Simulation summary

In the lab, TiSe2 (1T, normal (undistorted) phase, P-3m1) at ambient pressure shows a band gap of 0.08 eV (single crystal, ARPES). We ran rev-vdW-DF2 on 1T-TiSe₂ (at 1.5 gigapascals) and found that its computed energy gap is 0.00 eV.
When ScZnAlO4 in R3m (-2.4% biaxial strain in the (0001) plane) is calculated with rigid-ion Morse (force field), the cell volume per atom is 10.4 Å^3/atom.